Calculated properties

| crystal | space group | case | method | remark | result | experiment |
|---|---|---|---|---|---|---|
| KLi$_{2}$F$_{3}$ | I4/mmm, no. 139 | - | r2SCAN meta-GGA | doubtful | hole effective mass (harmonic mean over directions) 2.109 mₑ | - |
| ε-trinickel nitride | - | (10$\bar{1}$0) plane strained biaxially by +2.4% | DFT (PBEsol) | - | lowest Γ-point phonon frequency excluding acoustic modes (imaginary reported as negative) 137.7 cm^-1 | - |
| CaLaS$_{2}$F | P4/nmm, no. 129 | - | HSE06 hybrid DFT | without LO-TO splitting | top zone-centre optical mode 395 cm^-1 | - |
| CoAl$_{4}$ | I4/mmm, no. 139 | under +3.38% shear between [110] and [001] | DFT-LDA | - | DOS within ~0.2 eV of E$_{F}$ 0.428 states/eV per atom | - |
| Al$_2$Te$_2$ClBr | No. 8 | - | rVV10 | - | hole effective mass (harmonic mean over directions) 0.514 mₑ; Hill-averaged shear modulus G$_{H}$ 7.40 GPa; Young's modulus (Voigt–Reuss–Hill average) 19.16 GPa; Hill-averaged Poisson ratio 0.294 | - |
| BaPbWO$_{6}$ | P312, no. 149 | - | PET-MAD-S 1.6 (machine-learned potential) | - | Hill-averaged shear modulus G$_{H}$ 28.34 GPa; Young's modulus (Voigt–Reuss–Hill average) 76.24 GPa; elastic stiffness coefficient c$_{11}$ 176.4 GPa; elastic stiffness coefficient c$_{12}$ 107.5 GPa; elastic stiffness coefficient c$_{13}$ 48.33 GPa; elastic stiffness coefficient c$_{33}$ 77.49 GPa | - |
| NbGa | Cmcm | -1.5% biaxial strain in the (010) plane | SevenNet-0 (machine-learned potential) | - | strain energy 5.524 meV/atom; average in-plane stress (σ$_{xx}$ + σ$_{yy}$)/2 (tensile > 0) -3.569 GPa | - |
| Zr2VWCo2Si4 | C222 | - | DFT (PBEsol) | - | magnetization M 0.3 μB per atom | - |
| CoPdCu | Imm2, no. 44 | - | DFT (PBEsol) | - | magnetization M 0.7 μB per atom | - |
| Zr$_{3}$Au$_{6}$Fe$_{2}$Co | C2/m, no. 12 | with the lattice vectors of Zr$_{3}$Ir$_{6}$Fe$_{2}$Co | r2SCAN meta-GGA | - | DOS within ~0.4 eV of E$_{F}$ 0.595 states/eV per atom | - |
| CsCl-type YCu | - | - | DFT (PBEsol) | - | max. Γ phonon freq. (computed cell) 159.9 cm^-1; Hill-averaged Poisson ratio 0.296; polycrystalline longitudinal sound velocity 4.500 km s⁻¹; aggregate shear-wave velocity V$_{S}$ 2.421 km s⁻¹; Debye temperature from elastic wave velocities 296.2 K | Poisson's ratio = 0.3 (from measured elastic constants); YCu (Pnma): Debye temperature = 260 K (calorimetric, calorimetry 2-80 K) |
| Zr$_{2}$GaN | R$\bar{3}$m, no. 166 | - | r2SCAN meta-GGA | - | DOS within ~0.2 eV of E$_{F}$ 0.378 states/eV per atom; average band velocity magnitude at E$_{F}$ 4.905 10⁵ m/s; direction-averaged ω$_{p}$ 4.272 eV; basal-plane Drude plasma energy ħω_p 4.357 eV; Drude plasma energy ħω_p along the c axis 4.098 eV; (ρλ)_avg over directions 16.53 10⁻¹⁶ Ω m² | - |
| ordered Sn$_{0.75}$Ge$_{0.25}$S$_{2}$ | P1, no. 1 | - | r2SCAN meta-GGA | - | electron effective mass 0.39 mₑ | - |
| Au2P2TeSe3 | P1 | - | HSE06+D3(BJ) | without LO-TO splitting | top zone-centre optical mode 488 cm^-1 | - |
| W$_{3}$Ta | P4/mmm, no. 123 | - | r2SCAN meta-GGA | - | E$_{f}$ -0.1 eV per atom | - |
| Au$_{5}$InGe | P4/mmm, no. 123 | - | DFT (PBEsol) | - | lowest Γ-point phonon frequency excluding acoustic modes (imaginary reported as negative) 28.62 cm^-1 | - |
| BaCaB$_{2}$O$_{5}$ | C2, no. 5 | - | DFT (PBEsol) | - | calculated band gap 4.5 eV | - |
| CuZn$_{2}$WAs$_{4}$ | I$\bar{4}$2m, no. 121 | - | DFT (PBEsol) | - | elastic stiffness coefficient c$_{33}$ 81.80 GPa; elastic stiffness coefficient c$_{44}$ 1.24 GPa; Hill-averaged Poisson ratio 0.472 | - |
| AsSb$_{3}$Se$_{4}$Te$_{2}$ | R3m, no. 160 | - | HSE06 hybrid DFT | - | electron effective mass 0.11 mₑ | - |
| LaMo$_{2}$C$_{2}$ | I4/mmm, no. 139 | - | MACE-MPA-0 (machine-learned potential) | doubtful: it relaxed to a cell whose proportions differ from the given one's by over 8% | volume 16 Å^3/atom | - |
| TaRu$_{3}$Co$_{2}$ | P$\bar{6}$m2, no. 187 | - | DFT (PBEsol) | - | B$_{0}$ 274 GPa | - |
| Zr$_{3}$Pt$_{6}$Fe$_{2}$Co | C2/m, no. 12 | - | BEEF-vdW | - | volume 16 Å^3/atom | - |
| WPt$_{3}$Cu$_{2}$ | P4/mmm, no. 123 | - | MS-PBEl | - | DOS within ~0.2 eV of E$_{F}$ 0.550 states/eV per atom | - |
| NaCrTiS$_{4}$ | Cm, no. 8 | at 2.5 gigapascals | r2SCAN meta-GGA | - | calculated band gap 0.6 eV | - |
| ordered In$_{0.6}$Al$_{0.4}$P$_{0.4}$As$_{0.6}$ | R3m, no. 160 | (0001) plane strained biaxially by +0.5% | DFT (PBEsol) | - | lowest Γ-point phonon frequency excluding acoustic modes (imaginary reported as negative) 34.94 cm^-1 | - |
| VRh$_{4}$ | I4/m, no. 87 | - | DFT (PBEsol) | - | volume 13 Å^3/atom | - |
| TlScF$_{6}$ | R$\bar{3}$, no. 148 | at 10 gigapascals | r2SCAN meta-GGA | - | volume 12 Å^3/atom | - |
| aluminium nitride | R3m, no. 160 | +0.8% strain applied along the [0001] axis | DFT (PBEsol) | - | calculated minimum direct band gap 4.082 eV | AlN (F-43m): smallest direct gap = 5.93 eV (film, spectroscopic ellipsometry) |
| Ta$_{5}$W$_{3}$N$_{8}$ | C2/m, no. 12 | - | DFT (PBEsol) | - | volume 10 Å^3/atom | - |
| Li$_{2}$CdGeS$_{2}$Se$_{2}$ | C2, no. 5 | - | DD-PBE0 | - | calculated band gap 3.1 eV | - |
| In$_{2}$Se$_{5}$ | I4/m, no. 87 | - | r2SCAN meta-GGA | - | lattice parameter a 7.474 Å; lattice constant c 7.043 Å; crystallographic density D$_{x}$ 5.272 g/cm³; average nearest-neighbor distance 2.635 Å; average distance d$_{avg}$ from Se to the 3 nearest atoms 2.650 Å | - |
| YScAg4 | C2/m | +0.5% biaxial strain in the (010) plane | DFT-LDA | - | DOS within ~0.2 eV of E$_{F}$ 0.402 states/eV per atom; strain energy 0.338 meV/atom; average in-plane stress (σ$_{xx}$ + σ$_{yy}$)/2 (tensile > 0) 0.606 GPa | - |